DFT results

Compound  Space group  Case  Method  Remark  Result  measured
rhombohedral ZrYN2  #166  Ti_Zr, sublattice concentration 1/7  PBEsol  -  substitution energy 0.7 eV  -
K2CdGeSe4  -  (100) film, about 8 Å thick (on the ordered crystal's own axes), with Te for the outermost Se  PBEsol+D3(BJ)  -  ionization energy 5.1 eV  -
monoclinic Nb3TaSe3S3  #6  -  LAK  -  density of states within about 0.4 eV of the Fermi level 0.417 states/eV per atom  -
Sn3GeSSe7  Cm  sheet, 2 layers  r2SCAN  doubtful  electron affinity 5.4 eV  -
(001) tetragonal NbYSi surface  #139  t_film = 15.5 Å  r2SCAN  -  surface energy 0.8 J/m2  -
SnSO5  C2/c  -  PBEsol+D3(BJ)  doubtful: it includes the strain energy of another functional's geometry  formation energy -1.5 eV/atom  -
(010) monoclinic ordered MoSi0.5Ge1.5 surface  #8  t_film = 8.2 Å  HSE06  -  work function 4.8 eV  -
MgAuBiTe3  P21/m  -  r2SCAN  -  bulk modulus 30 GPa  -
(001) orthorhombic PtVB surface  #63  t_film = 5.8 Å  HSE06  doubtful: it includes the strain energy of another functional's geometry  surface energy 2.9 J/m2  -
KAgSiF6  P312  neutral O interstitial, 27-atom cell, from the pure elements  PBEsol  -  formation energy 1.6 eV  -
Ba5GaSi2  I4/mcm  -  vdW-DF3-opt2  -  density of states within about 0.4 eV of the Fermi level 0.937 states/eV per atom  -
orthorhombic InAu2Mg3  #26  -  PET-MAD-S 1.6 (machine-learned potential)  -  volume 20 Å³/atom  -
(100) tetragonal InPd2Th2 surface  #127  t_film = 15.6 Å  PBEsol  -  work function 3.2 eV  -
(010) orthorhombic germanium dioxide surface  #33  t_film = 7.2 Å  BEEF-vdW  doubtful: it includes the strain energy of another functional's geometry  surface energy 1.3 J/m2  -
monoclinic RuMgLi2O4  #10  Mg_Li⁰ (site 1 of 2), 32-atom host supercell  PBEsol  -  density of states within about 0.4 eV of the Fermi level 0.338 states/eV per atom; spin polarisation near the Fermi level -67.14 %; net spin moment of the cell 6.947 μB; largest spin moment on one atom 1.129 μB  -
tetragonal Co4CaP2  #136  V_Co⁰, 28-atom cell, chemical potentials of the pure elements  PBEsol  -  formation energy 1.7 eV  -
rhombohedral CuPd  #166  -  r2SCAN+SOC  doubtful: it includes the strain energy of another functional's geometry  formation energy -0.1 eV/atom  CuPd (Pm-3m): formation enthalpy -25.3 kJ/mol
Sc5Al3N8  P4mm  -  MS1  -  calculated widest gap near the Fermi level 0.688 eV; calculated gap between filled and empty levels 0.688 eV  -
(100) tetragonal ordered GaP0.8As0.2 surface  #119  t_film = 5.8 Å  r2SCAN  -  surface energy 0.9 J/m2  -
monoclinic Mo2W4C3  #8  V_W⁰ (site 1 of 3), 27-atom host supercell  HSE12s  -  density of states within about 0.4 eV of the Fermi level 0.407 states/eV per atom  -
(100) orthorhombic sodium aurate surface  #63  t_film = 3.6 Å  SevenNet-0 (machine-learned potential)  -  surface energy 0.2 J/m2  -
trigonal Pt2HfS3Se3  #156  Sb_Se (site 2 of 3), sublattice concentration 1/12  LDA  doubtful: it includes the strain energy of another functional's geometry  substitution energy 2.0 eV  -
triclinic Sn5Au3Ni3La3Sb  #1  two dopants in close proximity  r2SCAN  -  density of states within about 0.4 eV of the Fermi level 0.397 states/eV per atom  -
MgAc2O4  I4/mmm  -  r2SCAN+D4  -  mean electron effective mass 0.49 m_e  -